Computed values

B1 Mg3 N3 (P4/mmm, no. 123) by DFT-r2SCAN -> lattice constant a 3.077 Å, cell parameter along the c axis 7.845 Å, theoretical density 2.811 g cm⁻³, average nearest-neighbor distance 1.749 Å, average distance from Mg to its 4 nearest neighbors 2.186 Å [expt.: B1 Mg3 N3 (tetragonal, high-pressure phase): density = 2.75 g/cm³]
PdAuSn6Sb2 (C2), (100) surface, 5.8 Å film by DFT-HSE06 (remark: doubtful: the cells may differ in a second way, such as a distortion that only some of them made, so their differences needn't come from the stated change) -> electron work function 3.9 eV
Co5 Hf1 (F-43m, no. 216), Ni(Co) (16-fold site), 1 out of 20 by PBEsol+DMFT -> largest screened d-shell local moment in the paramagnetic phase 1.417 μB, largest instantaneous d-shell moment m_inst 1.789 μB
Hf1 Se1 Ti2 (Cmcm, no. 63) by DFT-PBEsol -> B_0 142 GPa
α-SrTa2O6 by DFT-HSE06 -> calculated largest gap near E_F 4.860 eV, calculated occupied-unoccupied gap 4.860 eV [expt.: band gap = 4.4 eV (orthorhombic)]
Bi1 In1 O4 (Cmmm, no. 65), Cl(O) (next to 2 Bi and 1 In), 1 out of 16 by optB86b-vdW (remark: doubtful: it includes the strain energy of another functional's geometry) -> energy of substitution 0.8 eV
Bi1 Ca1 I6 K1 (P312, no. 149), (11-20) facet, slab thickness = 7.9 Å by DFT-PBEsol -> ionization potential 6.4 eV
Rb2CdO2 (Pbcn), (001) surface, 9.4 Å film by DFT-PBEsol -> ionization potential 3.3 eV
ZnMoO4 (P2/c), Hg substituting for Zn, 1 in 4 by DFT-r2SCAN -> calculated largest gap near E_F 2.229 eV, calculated occupied-unoccupied gap 2.229 eV [expt.: undoped ZnMoO4 (wolframite, P2/c): band gap = 3.22 eV]
LaTe2S (Cmcm), sheet, 1 layer by MS0 (remark: doubtful: it includes the strain energy of another functional's geometry) -> formation energy -1.4 eV/atom
La3Pt3Ge (P-1), (010) surface, 10.9 Å film by EV93 -> electron work function 2.1 eV
O4 V1 Zr1 (C2/m, no. 12), neutral Vac(Zr), 36-atom simulation cell by PBE0 -> calculated largest gap near E_F 3.063 eV, calculated occupied-unoccupied gap 3.063 eV, total magnetization of the cell 2 μB, largest local magnetic moment (spin contribution) 0.782 μB
K2PbCr2O8 (R-3m), neutral Pb-on-Cr antisite, 26-atom cell by DFT-r2SCAN -> average outward displacement of the defect's nearest neighbors 0.354 Å, greatest distance moved by any host atom 0.499 Å
Al2 Ir1 O6 (P4_2/mnm, no. 136), neutral Al(Ir), 36-atom simulation cell by DFT-r2SCAN -> DOS near E_F (about ±0.4 eV) 0.367 states/eV per atom
Fe1 Ga1 Sc4 (C2/c, no. 15), (0 1 0) facet, slab thickness = 11.5 Å by DFT-HSE06 -> DOS near E_F (about ±0.2 eV) 0.563 states/eV per atom
Al1 Mn1 Pt1 Ti1 (F-43m, no. 216) by HISS -> m_e* 1.05 m_0
Cd3 S1 Se1 Te1 (Cc, no. 9) by Stillinger-Weber (force field) (remark: without LO-TO splitting) -> maximum zone-center phonon frequency (no LO-TO splitting) 349 cm-1
Cr1 S3 Sb1 (Pnma, no. 62), (0 0 1) facet, slab thickness = 12.5 Å by HSE12 -> calculated bandgap 2.0 eV [expt.: bulk Cr1 S3 Sb1 (Pnma): band gap = 0.9 eV (resistivity against temperature)]
Hf1 K2 Li2 Se4 (C2/m, no. 12), (0 1 0) facet, slab thickness = 6.0 Å by DFT-HSE06 -> calculated bandgap 1.5 eV
In1 Pt2 Y2 (P4/mbm, no. 127), (1 0 0) facet, slab thickness = 11.5 Å by SCAN+rVV10 (remark: doubtful: it includes the strain energy of another functional's geometry) -> surface energy γ 1.7 J m⁻²
Cs1 I5 Rb4 (R-3m, no. 166) by DFT-r2SCAN -> volume 52 Å³ per atom
Cr1 Pd4 (I4/m, no. 87), (0 0 1) facet, slab thickness = 5.8 Å by DFT-PBEsol (remark: not the ground state) -> magnetic moment 0.7 μB per atom
Cu1 Ga2 Sc1 (P4/mmm, no. 123), Hf(Sc), 1 out of 8 by DFT-HSE06 -> energy of substitution 0.1 eV
Ti4C2PSe (P-6m2), (11-20) surface, 8.0 Å film by DFT-PBEsol -> DOS near E_F (about ±0.2 eV) 0.474 states/eV per atom
Al3 Ga2 N3 P2 (R3m, no. 160) by DFT-HSE06 -> DOS near E_F (about ±0.4 eV) 0.034 states/eV per atom
Lu4 S1 Se3 (Pm-3m, no. 221), neutral V(Lu) (next to 6 Se), 32-atom simulation cell by DFT-r2SCAN -> average outward displacement of the defect's nearest neighbors -0.061 Å, greatest distance moved by any host atom 0.061 Å
Au2 Cu2 Pd1 Zn2 (C2/m, no. 12) by PET-OMAD-S (machine-learned potential) -> formation energy -0.2 eV/atom
Mo2Ir3Rh3 (P-6m2), neutral N interstitial, 24-atom cell by AM05 -> DOS near E_F (about ±0.4 eV) 0.783 states/eV per atom
Ti5N2 (P-1), neutral Ti vacancy (site 1 of 3), 28-atom cell by DFT-r2SCAN -> average outward displacement of the defect's nearest neighbors 0.054 Å, greatest distance moved by any host atom 0.110 Å
O4 Sr1 W1 (C2/c, no. 15), Ag(Sr), 1 out of 4 by DFT-PBEsol -> energy of substitution 8.6 eV
As1 Bi1 Se1 (Pnma, no. 62), (1 1 0) facet, slab thickness = 7.0 Å by DFT-HSE06 -> ionization potential 5.0 eV
Ba3 O4 Pt1 (I4/mmm, no. 139), neutral V(Ba) (4-fold site), 32-atom supercell, elemental reference states by DFT (LDA) (remark: doubtful: it includes the strain energy of another functional's geometry) -> energy of formation 4.6 eV